Task: estimate the PBEsol result for KMgCl3 (space group Pm-3m).
Answer: Poisson's ratio (Hill average) 0.258, longitudinal speed of sound in a polycrystal 5.121 km/s, transverse speed of sound in a polycrystal 2.924 km/s and elastic Debye temperature 334.6 K

Task: estimate the MEAM (force field) result for Mn2CoFe3 (space group C2/m, #12) ((001) in-plane biaxial strain of -1.6%).
Answer: energy relative to the unstrained cell 3.853 meV/atom and mean in-plane stress, positive in tension -3.426 GPa

Task: estimate the DD-r2SCANH result for Kr (space group P6_3/mmc, #194).
Answer: theoretical smallest direct gap 12.11 eV and median energy of the optical transitions 17.80 eV
In the lab, Kr (Fm-3m) shows a band gap of 11.6 eV (exciton series limit in absorption and reflection).

Q: What does PBEsol give for Au3LiNaKP2 (space group R3m, #160)?
A: The energy of formation is -0.41 eV/atom.

Task: estimate the PBEsol result for ordered Cd0.2Mg0.2Zn0.6O (space group P1, #1) (+2.4% uniaxial deformation along [010]).
Answer: volume 12.7 Å³/atom

Task: estimate the HSE06+D3(BJ) result for C14H14N4O4 (space group P-1, #2) ((001) in-plane biaxial strain of +3%) (remark: doubtful).
Answer: mean electron mass 2.58 m_e

Q: What does HSE06 give for VMo2Te6 (space group C2/m, #12)?
A: The largest spin moment on one atom is 1.973 μB.

Q: What does HSE06 give for V3S2Te4 (space group P3m1, #156) (opposite spins on successive (11-20) layers)?
A: The net moment is 0.03 μB/atom.

Q: What does HSE06 give for Ag3NO3Se (space group R3c, #161) (+1% uniaxial deformation along [1-100])?
A: The theoretical band gap is 1.83 eV.

Task: estimate the PBEsol result for AlHf7C2N2 (space group Pmm2, #25) (biaxially strained by +3% in the (001) plane, cell otherwise fixed).
Answer: density of states within about 0.4 eV of the Fermi level 0.503 states/eV per atom, energy relative to the unstrained cell 38.39 meV/atom and mean in-plane stress, positive in tension 12.75 GPa

Q: What does LC-ωPBE give for C40 CrSi2 (space group P6_222, #180)?
A: The theoretical smallest direct gap is 6.132 eV.
In the lab, it shows a smallest direct gap of 0.67 eV (optical absorption).

Task: estimate the PBEsol result for RhNiCu2Al4 (space group Immm).
Answer: longitudinal speed of sound in a polycrystal 6.264 km/s, transverse speed of sound in a polycrystal 3.295 km/s and elastic Debye temperature 470.8 K

Task: estimate the r2SCAN+D3(BJ) result for PtHf3Se8 (space group P1, #1) (biaxially strained by -3% in the (001) plane, cell otherwise fixed).
Answer: theoretical smallest direct gap 0.490 eV

Task: estimate the r2SCAN result for FeCa2O3Cl (space group P4/nmm, #129) (biaxially strained by +2% in the (001) plane, cell otherwise fixed).
Answer: density of states within about 0.4 eV of the Fermi level 0.103 states/eV per atom, spin polarisation near the Fermi level -45.12 %, largest spin moment on one atom 4.012 μB, energy relative to the unstrained cell 7.900 meV/atom and mean in-plane stress, positive in tension 4.424 GPa
In experiments on unstrained FeCa2O3Cl (P4/nmm), the ordered moment is 3.89 μB (for Fe, 4 K, neutron powder diffraction).

Q: What does GLLB-SC give for Al3GaSe6 (space group Cm) (+3% biaxial strain in the (001) plane, other dimensions held)?
A: The mean electron mass is 0.34 m_e.

Q: What does LDA give for SnLi3 (space group Fm-3m, #225)?
A: The density of states within about 0.2 eV of the Fermi level is 0.310 states/eV per atom and the mean Fermi velocity is 8.384 10⁵ m/s.